First-principles data

Within DFT (LDA), Cs₂TlCl₅ (cesium thallium chloride) [I4mm] (+0.75% uniaxial strain along [110]) is found to have a hole effective mass m_h* harmonically averaged over directions of 1.579 m_0, an energy relative to the unstrained structure of 0.088 meV/atom and a uniaxial stress (tension positive) of 0.116 GPa.

Within DFT (LDA), TiMoMn4 [F-43m] (+1.6% biaxial strain in the (001) plane) (remark: doubtful: the average over energy may be far from the value at the Fermi level itself, and can even change the other way) is found to have a density of states within about 0.2 eV of the Fermi energy of 1.623 states/eV per atom.

CsBrCl₆ [C2/m] was studied in DFT (PBEsol) (remark: doubtful), where its CBM effective mass equals 0.62 m_0.

Y₅Ti₃N₈ (yttrium titanium nitride) [R3̄m] (+1.6% uniaxial strain along [1-100], other dimensions held) was studied in PBEsol+DMFT, where its calculated electronic band gap equals 0.0 eV.

Within MACE-MPA-0 (machine-learned potential), L12 Cu₃Al is found to have an atomic volume of 12 Å3/atom.

Within DFT (PBEsol), CdPo (cadmium polonide) [F4̄3m] is found to have an atomic volume of 37 Å3/atom. In experiments on it, the volume is 37.01 Å³/atom (diffraction).

Within PET-OMat-S (machine-learned potential), intermetallic Li₂PtAl [F4̄3m] is found to have a longitudinal sound velocity v_l (polycrystalline) of 4.333 km/s, a polycrystalline transverse sound velocity of 2.288 km/s and a Debye temperature derived from elastic moduli of 317.4 K.

Within SCAN, LaAu₂GeSb [P4/nmm] is found to have a density of states within about 0.2 eV of the Fermi energy of 0.314 states/eV per atom.

TaNbPdSe6 [Cm] was studied in r²SCAN+rVV10, where its volumetric mass density equals 7.082 g/cm^3, its mean NN distance equals 2.527 Å, its lattice constant a equals 12.62 Å, its cell parameter along the b axis equals 3.382 Å, its lattice constant c equals 10.49 Å and its β (conventional cell) equals 116.5 °.

C₅H₄N₂Se₂ [P2₁/m] was studied in r²SCAN+rVV10, where its formation energy per atom equals 0.1 eV per atom.

BaInCuTe₂Se [Cmc2₁] was studied in PET-OMat-S (machine-learned potential) (remark: without LO-TO splitting), where its highest phonon wavenumber at q = 0 (without LO–TO splitting) equals 162 1/cm.

Within DFT (r2SCAN), KLi₂LaBr₆ (potassium lithium lanthanum bromide) [R3] is found to have a calculated electronic band gap of 4.3 eV.

Within DFT (r2SCAN), intermetallic MnRu₄Pb₃ [I4/mmm] (+1.6% biaxial strain in the (001) plane) is found to have an atomic volume of 17 Å3/atom.

intermetallic ZrTi₂Pt [Ama2] was studied in MACE-MPA-0 (machine-learned potential), where its atomic volume equals 18 Å3/atom.

intermetallic MnPtCo₂ [P4/mmm] was studied in rMS-RPBEl, where its density of states within about 0.2 eV of the Fermi energy equals 0.990 states/eV per atom, its mean magnitude of the group velocity on the Fermi surface equals 3.462 10⁵ m/s, its spin polarization around the Fermi energy equals -12.29 % and its largest single-site spin moment (m_max) equals 3.219 μB.

Within MACE-MPA-0 (machine-learned potential), intermetallic TiNbMo₆ [P4/mmm] is found to have an atomic volume of 16 Å3/atom.